Simulation summary

In the lab, Ag (Fm-3m) shows a volume of 17.05 Å³/atom (293 K, diffraction). We ran PBE+rVV10L on Ag (space group No. 229) and found that its average volume per atom is 17.5 Å³/atom. When HfMoO₈Ti₂ (space group No. 65) is calculated with DFT (PBEsol), the average volume per atom is 11.1 Å³/atom.